DFT results

Sr2IrZn (R3m) | r²SCAN+rVV10 | formation energy: -0.30 eV atom⁻¹
CaYSi2Te6 (P312), (0001) surface | r²SCAN+rVV10 | work function φ: 6.11 eV
Pd-Pt-Bi compound Pd4Pt4Bi (#139), (301) surface | r2SCAN | work function φ: 5.13 eV
magnesium manganese silicate olivine, element: Mn | PBEsol+U+V (U and V by linear response) | maximum local magnetic moment (PBEsol+U+V): 4.23 Bohr magnetons
GaSbO4 (gallium antimonate) (#109) | a fit to the RPA's screening (on r²SCAN's bands) | screening wavenumber: 1.47 Å⁻¹
Cd5SeS4 (R3m) | r²SCAN+rVV10 | bulk elastic modulus: 61 GPa
CdAl4B7 (cadmium aluminum boride) (#164) | r2SCAN | crystal density: 4.12 g/cm³ | energy relative to the most stable decomposition products: 45 meV atom⁻¹ | atomisation energy per atom: 4.91 eV atom⁻¹ | electronic DOS g(EF): 0.15 per eV per atom
Ti5Mo2N7 (P-3m1) | r2SCAN | crystal density: 6.52 g/cm³ | atomisation energy per atom: 6.31 eV atom⁻¹ | electronic DOS g(EF): 0.507 per eV per atom
InTe (P-6m2) | r²SCAN+rVV10 | bulk elastic modulus: 23 GPa; vs experimental value: InTe (I4/mcm): bulk modulus = 28.7 GPa (high-pressure diffraction)
LaReO4F2 (#14), (011) surface | r²SCAN+rVV10 | surface energy per unit area: 0.60 J/m2
BaAu2SnSe4 (barium gold tin selenide) (#114) | r2SCAN | modulus of elasticity in shear: 11 GPa | Young's modulus: 30 GPa
TiSi5O12 (P2) | r²SCAN+U | average volume per atom: 13.5 Å^3/atom
La2MoO6 (lanthanum molybdenum oxide) (#142), (102) surface | r2SCAN | surface energy per unit area: 0.80 J/m2
NaSrSbO4 (P21/c), (102) surface | r2SCAN | surface energy per unit area: 0.83 J/m2
ZnSnP2 (zinc tin phosphide) (#8) | r2SCAN | bulk elastic modulus: 73 GPa; vs experimental value: ZnSnP2 (chalcopyrite, I-42d): bulk modulus = 69.4 GPa (298 K)
Hf2TiGe2 (hafnium titanium germanide) (#127), (201) surface | r2SCAN | work function φ: 4.24 eV
Li9Pt2Ir8Te20 (lithium platinum iridium telluride) (#164) | r²SCAN+rVV10 | crystal density: 8.85 g/cm³ | energy relative to the most stable decomposition products: 64 meV atom⁻¹ | atomisation energy per atom: 4.10 eV atom⁻¹ | electronic DOS g(EF): 0.18 per eV per atom
Pr2TcO5 (praseodymium technetium oxide) (#87) | HSE06 (remark: 4f levels left out) | computed min. direct gap: 1.97 eV | bandgap calculated with spin–orbit coupling (SOC): 1.89 eV
Mg8Cd16Zn7PdO32 (C2/m) | r²SCANh | computed band gap: 0.74 eV
Mg3WN4 (magnesium tungsten nitride) (#186) | HSE06 | computed min. direct gap: 4.73 eV | crystal density: 5.07 g/cm³
MoC (molybdenum monocarbide) (#71), (107) surface | PBEsol | work function φ: 4.71 eV; vs experimental value: MoC (phase not stated): work function = 3.8 eV
RaSnO3 (radium tin oxide) (#194) | HSE06 | computed band gap: 3.22 eV
Na15MgRh8F48 (sodium magnesium rhodium fluoride) (#149) | r2SCAN (remark: the magnetic order is undecided) | maximum on-site magnetic moment: 0.58 Bohr magnetons | saturation magnetic polarisation Js: 0.06 T | modulus of the electron spin polarization P(EF): 100 % | energy advantage of parallel spin alignment over the best alternative arrangement: -1 meV per magnetic atom
Ca5H2Si2O8 (#14) | r2SCAN | formation energy: -2.86 eV atom⁻¹
Ta5CN4 (R-3m), (10-14) surface | r2SCAN | work function φ: 4.65 eV
SrCa2AlO4F (I4/mcm) | r2SCAN | computed band gap: 5.57 eV
Pt-Co-Al compound Pt2CoAl (#123) | r2SCAN | crystal density: 14.32 g/cm³ | energy relative to the most stable decomposition products: 25 meV atom⁻¹ | atomisation energy per atom: 5.57 eV atom⁻¹ | electronic DOS g(EF): 0.27 per eV per atom
KGd3O2NI3 (Fmmm) | HSEsol | maximum on-site magnetic moment: 6.85 Bohr magnetons | saturation magnetic polarisation Js: 0.00 T | energy advantage of parallel spin alignment over the best alternative arrangement: -4 meV per magnetic atom
Co4Sc3GaCr4O16 (P2), (110) surface | r2SCAN (remark: may be polar) | surface energy per unit area: 1.48 J/m2
Nb-Ir-Pd-Al compound NbIr3PdAl (#12), (001) surface, slab: large | r2SCAN | adsorption energy E_ads of H at the r2SCAN level: -0.38 eV
CsTl3Mo2O8 (cesium thallium molybdenum oxide) (#164), (0001) surface, against: GaAs | r²SCAN+rVV10 (remark: the crystal distorts in a learned potential) | semilocal ionization energy: 5.70 eV | χ (semilocal DFT): 2.32 eV
KNaAl2Te2S2 (P4212) | HSE06 | computed band gap: 2.96 eV